Simulation summary

* NaCl-type LaBi: DFT-PBEsol mean atomic volume 35 Å^3/atom
* Sn2SbI (space group P-6m2, hexagonal): DFT-PBEsol mean atomic volume 33 Å^3/atom
* Sb2Se2Te (space group R-3m, rhombohedral), +1% biaxial strain in the (0001) plane: PBE+D3(BJ) mean atomic volume 28 Å^3/atom [observed: unstrained Sb2Se2Te (R3m): volume = 28.79 Å³/atom (diffraction)]
* wurtzite Si0.5Ge0.5, at 4 GPa: DFT-r2SCAN mean atomic volume 20 Å^3/atom
* TiSiO4 (space group P2), +0.8% uniaxial strain along [010]: DFT-PBEsol mean atomic volume 16 Å^3/atom
* AlMo (space group P4/mmm, tetragonal): DFT (LDA) mean atomic volume 15 Å^3/atom
* Nb2Se3 (space group P21/m, monoclinic), +1.2% uniaxial strain along [100]: PET-OMAD-S (machine-learned potential) mean atomic volume 20 Å^3/atom [observed: unstrained Nb2Se3 (P21/m): volume = 20.02 Å³/atom (diffraction)]
* SnSi5C6 (space group P3m1): DFT-PBE mean atomic volume 12 Å^3/atom
* Ge2Sb2Se5 (space group Cm, monoclinic): DFT-r2SCAN mean atomic volume 27 Å^3/atom
* fcc Ta: EAM (force field) mean atomic volume 18 Å^3/atom [observed: Ta (P-421m): volume = 18.41 Å³/atom (diffraction)]
* ScIn3O6 (space group R3, rhombohedral), +1.6% biaxial strain in the (0001) plane: DFT-PBE mean atomic volume 13 Å^3/atom
* ordered Au2Sn0.5Si0.5Sb2 (space group Amm2, orthorhombic): MACE-MPA-0 (machine-learned potential) (remark: doubtful: it relaxed to a cell whose proportions differ from the given one's by over 8%) mean atomic volume 25 Å^3/atom
* Cd3SeTe2 (space group P63mc, hexagonal): DFT-PBE mean atomic volume 34 Å^3/atom
* C40 NbSi2 (space group P6222, hexagonal): DFT (LDA) mean atomic volume 14 Å^3/atom [observed: volume = 14.60 Å³/atom (diffraction)]
* AlB2N2P (space group P-6m2): PET-OMat-S+D3(BJ) (machine-learned potential) mean atomic volume 13 Å^3/atom
* La4Mn3FeSi4 (space group Pmm2, orthorhombic), +3% biaxial strain in the (001) plane: DFT-PBEsol mean atomic volume 20 Å^3/atom
* YIn2Cu3O6 (space group C2/m), +2.4% uniaxial strain along [001]: PET-OMAD-S (machine-learned potential) mean atomic volume 14 Å^3/atom
* LiMg6MnO8 (space group P4/mmm, tetragonal): MACE-MPA-0 (machine-learned potential) mean atomic volume 10 Å^3/atom
* Co3NiFe4 (space group Im-3m, cubic): DFT-PBE mean atomic volume 12 Å^3/atom
* ordered LiTa0.5Nb0.5O3 (space group R3, rhombohedral), -0.8% uniaxial strain along [0001]: PET-OMat-S+D3(BJ) (machine-learned potential) mean atomic volume 11 Å^3/atom
* TaWRe2P4 (space group Amm2, orthorhombic): AM05 mean atomic volume 14 Å^3/atom
* ordered Ga0.5Al0.5As0.5Sb0.5 (space group P3m1, trigonal), at 4 GPa: CHGNet 0.3.0 (machine-learned potential) mean atomic volume 25 Å^3/atom
* ordered ZnS0.8Se0.2 (space group R3m, rhombohedral): DFT-PBEsol mean atomic volume 20 Å^3/atom
* Zr2Nb3C2N3 (space group R3m), -1% biaxial strain in the (11-20) plane: DFT-r2SCAN mean atomic volume 11 Å^3/atom
* ordered InAs0.5Sb0.5 (space group P3m1, trigonal): optB88-vdW mean atomic volume 33 Å^3/atom
* Fe3Ni2 (space group P4/mmm, tetragonal), -0.75% biaxial strain in the (100) plane: EAM (force field) mean atomic volume 11 Å^3/atom
* W3NbSe2Te6 (space group Pm): optB88-vdW mean atomic volume 26 Å^3/atom
* ordered Al0.75In0.25P (space group P-43m, cubic): GFN1-xTB (tight binding) mean atomic volume 23 Å^3/atom
* YTaAg2Cu8 (space group R3m, rhombohedral): SevenNet-l3i5 (machine-learned potential) mean atomic volume 14 Å^3/atom
* ordered Ni2Ge0.5Si0.5 (space group Pmn21, orthorhombic), -1% uniaxial strain along [010]: DFT-PBEsol mean atomic volume 11 Å^3/atom
* Ti3O5 (space group C2/m), -1% biaxial strain in the (100) plane: DFT-r2SCAN mean atomic volume 11 Å^3/atom [observed: unstrained Ti3O5 (C2/m): volume = 10.93 Å³/atom (diffraction)]
* TaNbC2 (space group P4/mmm): optB86b-vdW mean atomic volume 11 Å^3/atom